Simulation summary

crystal; space group; system; theory; remark; result; observed
ordered Cd0.5Zn0.5Te; R3m, No. 160; manganese atom occupying a zinc lattice site (Mn_Zn), 25% Mn substitution; DFT-r2SCAN; -; "net magnetic moment of the simulation cell (spin only) 5 μB; maximum atom-resolved spin moment 4.291 μB"; -
Ag1 Co1; R-3m, No. 166; (11-20) face, 5.3 Å thick layer; DFT-PBE; -; total magnetic moment per atom 0.90 μ_B/atom; -
ordered W0.5Mo0.5SSe; Pm, No. 6; -; rev-vdW-DF2; -; enthalpy of formation -0.81 eV per atom; -
Pt3 S8 Sn1; P-3m1, No. 164; nanosheet, 2-layer; PBE+D3(BJ); -; ionisation energy 5.81 eV; -
AuCu5; -; (001) film, about 13 Å thick ({111} on the underlying cubic axes); DFT-PBEsol; -; density of states within about 0.2 eV of the Fermi energy 0.283 states/eV per atom; -
ordered TiTa0.5Nb0.5O4; Immm, No. 71; -; MACE-MPA-0 (machine-learned potential); -; "polycrystalline transverse sound velocity 3.607 km s⁻¹; Debye characteristic temperature from elastic data 533.3 K"; -
ordered PbSi0.25Ge1.75; P3m1, No. 156; -; DFT-PBEsol; -; density of states within about 0.4 eV of the Fermi energy 0.232 states/eV per atom; -
NbMoN2; Pmm2; W substituting for Nb, 1 in 8; RPBE; -; density of states within about 0.4 eV of the Fermi energy 0.418 states/eV per atom; -
ordered Hf1.5Zr1.5CN2; Pm, No. 6; -; DFT-r2SCAN; -; enthalpy of formation -1.75 eV per atom; -
C2 Ta1 Zr1; Pmm2, No. 25; neutral tantalum on the zirconium site (Ta_Zr) (site 1 of 3), 24 atoms per supercell; DFT-PBEsol; -; density of states within about 0.4 eV of the Fermi energy 0.285 states/eV per atom; -
Al1 As2 Cu1 Li2; R3m, No. 160; -; PET-MAD-S 1.6 (machine-learned potential); -; cell volume per atom 17.6 Å³ per atom; -
Hf1 O8 Si2 Sn1; Pmmm, No. 47; -; revTPSS; doubtful: it includes the strain energy of another functional's geometry; formation energy referenced to the Pmmm phases of Sn3HfO8 and Si3HfO8 17.21 meV per atom; -
4H-gallium(II) selenide; -; nanosheet, 2-layer; GLLB-SC; -; average electron effective mass 0.16 mₑ; -
ordered Sn0.25Si0.75; P3m1, No. 156; (11-20) face, 8.0 Å layer with hydrogen surface passivation; HSEsol; -; ionisation energy 5.15 eV; -
Mg1 Te3 Zn2; Imm2, No. 44; (100) face, 8.7 Å thick layer; DFT-r2SCAN; -; "mean nearest-neighbour distance 2.629 angstrom; film thickness t from the outermost nuclear positions 7.138 angstrom; separation of the closest pair of atoms 2.585 angstrom"; -
ordered Ga0.75Al0.25N; Pm, No. 6; neutral aluminum on the gallium site (Al_Ga) (site 1 of 3), 32 atoms per supercell; HSE06@PBE; -; "calculated maximum gap around the Fermi energy 3.825 eV; calculated gap between the highest occupied and lowest unoccupied levels 3.825 eV"; Ga0.75Al0.25N (alloy): optical gap = 4.2 eV (film, nanostructure, 10 K, approximate absorption edge, waveguide layer in GaN quantum dot heterostructure, photoluminescence excitation)
ordered In0.5Al0.5P; Pmn21, No. 31; (100) face, 4.0 Å thick layer; DFT-HSE06; -; calculated VBM–CBM gap 2.86 eV; In0.5Al0.5P (zincblende random alloy, F-43m): smallest direct gap = 2.6 eV (film, low-temperature optical absorption)
Fe1 Ni3; Pmmn, No. 59; (100) face, 4.0 Å thick layer; PW91; -; work function 4.85 eV; -
double perovskite strontium magnesium tungstate; I4/m, No. 87; (100) face, 5.6 Å thick layer; DFT-r2SCAN; -; "mean nearest-neighbour distance 1.953 angstrom; film thickness t from the outermost nuclear positions 5.141 angstrom; separation of the closest pair of atoms 1.792 angstrom"; -
bismuth telluride iodide; P63mc, No. 186; sulfur atom occupying an iodine lattice site (S_I), sublattice concentration 1/8; r2SCAN+D3(BJ); doubtful: the moment doesn't fit the electron count, so bands are partly filled on this k-mesh; "net magnetic moment of the simulation cell (spin only) 0.890 μB; maximum atom-resolved spin moment 0.229 μB"; -
GaAlNP; P3m1; (11-20) surface, 5.2 Å film; DFT-PBE; -; "mean nearest-neighbour distance 2.000 angstrom; film thickness t from the outermost nuclear positions 4.375 angstrom; separation of the closest pair of atoms 1.832 angstrom"; -
ordered AlP0.4As0.6; Imm2, No. 44; (100) face, 7.9 Å thick layer; PBE+D4; doubtful: it includes the strain energy of another functional's geometry; surface energy 1.03 J m⁻²; -
Ga4 Na1; I4/mmm, No. 139; (100) face, 4.2 Å thick layer; DFT-PBEsol; -; surface energy 0.66 J m⁻²; -
B33 ZrNi; -; (010) face, 9.9 Å thick layer; DFT-PBEsol; -; surface energy 1.74 J m⁻²; -